compound & space group & case & method & V/N [Å³ per atom] & measured \\
\hline
Zn2Al2PN5 & Pc, monoclinic & - & r²SCAN+rVV10 & 10.4 & - \\
TiV2O6 & C2/m, monoclinic & - & r²SCAN+U & 10.6 & - \\
K2Pr2Sb2O & I4/mmm, tetragonal & - & r2SCAN meta-GGA & 32.4 & - \\
ZnScO & R-3, rhombohedral & - & r2SCAN meta-GGA & 13.9 & - \\
α-AuSe & - & - & optB86b-vdW & 23.6 & volume 23.11 Å³/atom (diffraction) \\
V2WB2C2 & P63/mmc, hexagonal & spin-restricted & r2SCAN meta-GGA & 9.0 & - \\
Mg2Si2AsP3 & C2, monoclinic & - & HSE06 hybrid DFT & 21.4 & - \\
Ti3Mn4AlH & I-4m2, tetragonal & - & r2SCAN meta-GGA & 13.5 & - \\
NaAg3RuO5 & C2/m, monoclinic & - & r2SCAN meta-GGA & 14.0 & - \\
SnS3 & P1 & - & r²SCAN+rVV10 & 24.6 & - \\
Co2As2O7 & C2, monoclinic & - & r²SCAN+U & 11.9 & Co2As2O7 (P-1): volume 11.81 Å³/atom (295 K, diffraction) \\
MgFeCu2 & Cm, monoclinic & - & r2SCAN meta-GGA & 13.7 & - \\
Bi2As & C2/m, monoclinic & - & r²SCAN+rVV10 & 30.8 & - \\
Hg5GaP2O & P-1, triclinic & - & r²SCAN+rVV10 & 23.2 & - \\
MgB2O4 & Fdd2, orthorhombic & - & r2SCAN meta-GGA & 7.4 & - \\
Li2FeO3 & C2/m, monoclinic & - & HSE06 hybrid DFT & 8.5 & - \\
La4NiSb5 & P4/nmm, tetragonal & spin-restricted & r²SCAN+rVV10 & 30.7 & - \\
PtTi2Te4 & C2/m & - & r²SCAN+rVV10 & 26.9 & - \\
ZrTa2O7 & Pnma & - & r²SCAN+rVV10 & 11.6 & - \\
MnFe2PtB2 & I41md, tetragonal & - & r2SCAN meta-GGA & 10.4 & - \\
ZnFe4SiO8 & Imm2, orthorhombic & - & r²SCAN+U & 10.4 & - \\
Hf2NbFe & Imm2, orthorhombic & - & r2SCAN meta-GGA & 18.5 & - \\
Mn2Co4SiAs & P4/mmm & - & r2SCAN meta-GGA & 11.3 & - \\
Pd2Ir2S5 & R-3m, rhombohedral & - & r²SCAN+rVV10 & 16.3 & - \\